Calculated properties

crystal, space group, case, method, calculated E_g [eV], experimental value
orthorhombic Ta2NbV2C5, Immm, "(001) surface plane, 7.7 Å thick", DFT-r2SCAN, 0.0, -
Sn2SeSO8, -, two-dimensional crystal, PBE0@PBE, 5.8, -
orthorhombic ordered Sn0.5Ge0.5O2, Pmn21, -, DFT-HSE06, 2.8, -
orthorhombic ZrGeO4, Cmmm, -, DFT-PBE, 1.5, -
L10 CuNi, -, "(110) surface plane, 8.7 Å thick", DFT-PBEsol, 0.0, -
epsilon-InSe, -, "two-dimensional crystal, 2L", PBE+D3(BJ), 1.0, "InSe (P-6m2): optical gap = 1.9 eV (film, 2 layers, 300 K, photoluminescence)"
GaPd2Sb, -, "thin (100)-oriented layer, ~7 Å thick, indexed on the ordered crystal's axes, outermost Sb replaced by Bi", DFT-PBE, 0.0, -
monoclinic MnTaGe4, C2/m, "(100) surface plane, 16.3 Å thick", DFT-PBEsol, 0.0, -